First-principles data

We ran r²SCAN+rVV10 on MoIrB2 (Imm2) and found that its volume is 11 Å^3/atom.
We ran r2SCAN on barium lead oxide (BaPb2O3) (R-3m, No. 166) and found that its volume is 24 Å^3/atom.
We ran r2SCAN on CaH4As2O8 (P-1) and found that its volume is 11 Å^3/atom. In experiments on it, the volume is 10.99 Å³/atom (diffraction).
When rubidium magnesium cadmium iodide (Rb2MgCdI6) (Fm-3m, No. 225) is calculated with r²SCAN+rVV10, the volume is 40 Å^3/atom.
We ran r2SCAN on Bi(TeO3)F (P21/m) and found that its volume is 19 Å^3/atom.
When Na2PdCl5 (P-1) is calculated with r²SCAN+rVV10, the volume is 23 Å^3/atom.
We ran r2SCAN on KIr2B2 (I4/mmm) and found that its volume is 18 Å^3/atom.
When tin selenide (SnSe) (R-3m, No. 166) is calculated with HSE06+D3, the volume is 27 Å^3/atom. Measurements on SnSe (Fm-3m) find a volume of 27.27 Å³/atom (diffraction).
When LiBe4 intermetallic (P-3m1, No. 164) is calculated with r2SCAN, the volume is 9 Å^3/atom.
When sodium strontium tantalum oxide (Na2SrTa2O7) (I4/mmm, No. 139) is calculated with PBE0, the volume is 13 Å^3/atom.
When calcium yttrium lead hydride (Ca2YPbH4) (P4/mmm, No. 123) is calculated with r2SCAN, the volume is 16 Å^3/atom.
We ran r2SCAN on Bi2C2O10S (P-42_1m, No. 113) and found that its volume is 15 Å^3/atom.